First-principles data

We ran DFT-PBEsol on monoclinic N6Nb4TaZr in C2/m, monoclinic and found that its volume per atom is 10.7 A^3/atom. We ran MACE-MPA-0+D3(BJ) (machine-learned potential) on tetragonal O6Pb2TiZr in P4mm, tetragonal and found that its volume per atom is 14.0 A^3/atom. We ran rSCAN on CuAu-ordered AsGa2P (+1% (001) biaxial strain) and found that its volume per atom is 21.9 A^3/atom. We ran DFT-PBE on monoclinic CoFe2MnNi2 in P2/m, monoclinic and found that its volume per atom is 11.7 A^3/atom. We ran DFT-PBE on In3V3N8 in P-6 and found that its volume per atom is 15.2 A^3/atom. When Ni3RhAl4 in Im-3m is calculated with DFT-r2SCAN, the volume per atom is 12.2 A^3/atom. When trigonal CoPd in P-3m1, trigonal (-2% (0001) biaxial strain) is calculated with DFT-PBE (remark: not the ground state), the volume per atom is 13.0 A^3/atom. When Fe2PtPd in I4/mmm is calculated with EAM (force field), the volume per atom is 13.0 A^3/atom. We ran DFT-PBE on orthorhombic GeO8Si2Sn in Cmm2, orthorhombic and found that its volume per atom is 9.6 A^3/atom. We ran MACE-MPA-0 (machine-learned potential) on orthorhombic SnTi3 in Cmcm, orthorhombic and found that its volume per atom is 17.9 A^3/atom. When tetragonal Co4Fe2GePb in P4/mmm, tetragonal is calculated with DFT-PBEsol, the volume per atom is 12.3 A^3/atom. We ran PBE+U on Cs3Co2NiF9 in Cm and found that its volume per atom is 17.3 A^3/atom. We ran DFT-PBEsol on orthorhombic Ir7Pt in Cmmm, orthorhombic (+1.2% (010) biaxial strain) and found that its volume per atom is 14.4 A^3/atom. We ran PET-MAD-S 1.6 (machine-learned potential) on hexagonal GaN3Sc2 in P6_3/mmc, hexagonal and found that its volume per atom is 12.6 A^3/atom. When hexagonal GePt6Si2 in P-62m, hexagonal is calculated with DFT-PBEsol, the volume per atom is 14.7 A^3/atom. When perovskite MgGeO3 in Pnma (+3% uniaxial strain along [001]) is calculated with PBE+D3, the volume per atom is 9.8 A^3/atom. Experiment gives unstrained MgGeO3 (C2/c) a volume of 10.88 Å³/atom (293 K, diffraction).